With r2SCAN+D4, we obtain for trigonal CuGe2ICl2 [#164] an average volume per atom of 28 Å³ per atom. Calculations on orthorhombic Mg3Pd2AuH3 (magnesium palladium gold hydride) [#47] with PBE yield an average volume per atom of 13 Å³ per atom. Calculations on cubic KMo2O6 (potassium molybdenum oxide) [#225] with r2SCAN yield an average volume per atom of 13 Å³ per atom. Calculations on T-La2CuO4 [#139] with r2SCAN+rVV10 yield an average volume per atom of 13 Å³ per atom. As measured, La2CuO4 (Cmce) has a volume of 13.58 Å³/atom (diffraction). With r2SCAN, we obtain for hexagonal La3AgGeSe7 [#173] an average volume per atom of 26 Å³ per atom. With r2SCAN+rVV10, we obtain for monoclinic Sb2O2ICl [#8] an average volume per atom of 23 Å³ per atom. Calculations on CaNbVO6 [Cm] with r2SCAN+rVV10 yield an average volume per atom of 13 Å³ per atom. With r2SCAN, we obtain for tetragonal Zn2HfTiN4 (zinc hafnium titanium nitride) [#82] an average volume per atom of 13 Å³ per atom. With r2SCAN, we obtain for half-Heusler MgCuSb [F-43m] an average volume per atom of 20 Å³ per atom. Measurements on it find a volume of 19.55 Å³/atom (diffraction). With r2SCAN+rVV10, we obtain for rhombohedral Na3SnS3 (sodium tin sulfide) [#148] an average volume per atom of 24 Å³ per atom. Calculations on rhombohedral YSiTe3 [#148] with r2SCAN+rVV10 yield an average volume per atom of 33 Å³ per atom. Calculations on Ta2AlC MAX phase [P63/mmc] with r2SCAN+rVV10 yield an average volume per atom of 14 Å³ per atom. Calculations on zircon-type PbThV2O8 [#119] with r2SCAN yield an average volume per atom of 15 Å³ per atom. With r2SCAN+rVV10, we obtain for YCuOSe [P4/nmm] an average volume per atom of 16 Å³ per atom. With PBEsol, we obtain for YbRu2Si2 [I4/mmm] an average volume per atom of 16 Å³ per atom. With r2SCAN, we obtain for Na2ZnSiO4 [Pc] an average volume per atom of 12 Å³ per atom. In the lab, Na2ZnSiO4 (Pc) shows a volume of 12.51 Å³/atom (diffraction). Calculations on trigonal SbI3 with r2SCAN+rVV10 yield an average volume per atom of 41 Å³ per atom. Experimentally, it has a volume of 42.20 Å³/atom (diffraction). With r2SCAN, we obtain for Na2ZnSe2 [I-42d] an average volume per atom of 23 Å³ per atom. Calculations on TlPb3S4 [Cmmm] with r2SCAN yield an average volume per atom of 26 Å³ per atom. Calculations on monoclinic Lu4Nb3VO16 (lutetium niobium vanadium oxide) [#5] with r2SCAN yield an average volume per atom of 12 Å³ per atom. Calculations on orthorhombic La4Mg2Be3Si5 (lanthanum magnesium beryllium silicide) [#38] with r2SCAN yield an average volume per atom of 21 Å³ per atom. Calculations on CsI3O2 [R-3m] with r2SCAN+rVV10 yield an average volume per atom of 30 Å³ per atom. Calculations on Zr3Re3SiP2 [P-62m] with PBEsol yield an average volume per atom of 15 Å³ per atom. With r2SCAN, we obtain for orthorhombic Cs3AsO4 [#42] an average volume per atom of 24 Å³ per atom. Experiment gives Cs3AsO4 (Pnma) a volume of 23.30 Å³/atom (diffraction). Calculations on trigonal BeTa2Se2 (beryllium tantalum selenide) [#164] with optB86b-vdW yield an average volume per atom of 18 Å³ per atom. With r2SCAN, we obtain for tetragonal intermetallic Pt2CuIn [#139] an average volume per atom of 15 Å³ per atom. Calculations on orthorhombic intermetallic Mg6Hg5 [#72] with r2SCAN yield an average volume per atom of 22 Å³ per atom. Calculations on monoclinic NaPS3 [#6] with r2SCAN+rVV10 yield an average volume per atom of 21 Å³ per atom. Calculations on Al2SnSb2 [Pnma] with HSE06+D3 yield an average volume per atom of 29 Å³ per atom. With r2SCAN, we obtain for orthorhombic Ta2O5 (tantalum oxide) [#65] an average volume per atom of 14 Å³ per atom. Experimentally, Ta2O5 (Pmmm) has a volume of 12.73 Å³/atom (diffraction). With r2SCAN+D4, we obtain for orthorhombic GeNCl [#59] an average volume per atom of 16 Å³ per atom. With r2SCANh, we obtain for Y3CuO6 [P-1] an average volume per atom of 13 Å³ per atom.